How well do first-principles methods describe SrNi2V2O8 (I41cd)?

Volume: calculated: r2SCAN+U 11.89 Å³/atom | expt.: 11.84 Å³/atom (diffraction)